Sn2SiGeO8 (space group Immm), ε_biax = -2.25% in the (001) plane by PET-MAD-S 1.6 (machine-learned potential) → mean atomic volume 9.9 Å³/atom
Pb2W (space group P6_222) by MACE-MPA-0 (machine-learned potential) → mean atomic volume 22.2 Å³/atom
iridium oxide (space group P4_2/mnm) by PBEsol → mean atomic volume 10.5 Å³/atom; vs observed: volume 10.68 Å³/atom (diffraction)
CuNiPtMo9 (space group P4mm) by PBEsol → mean atomic volume 14.5 Å³/atom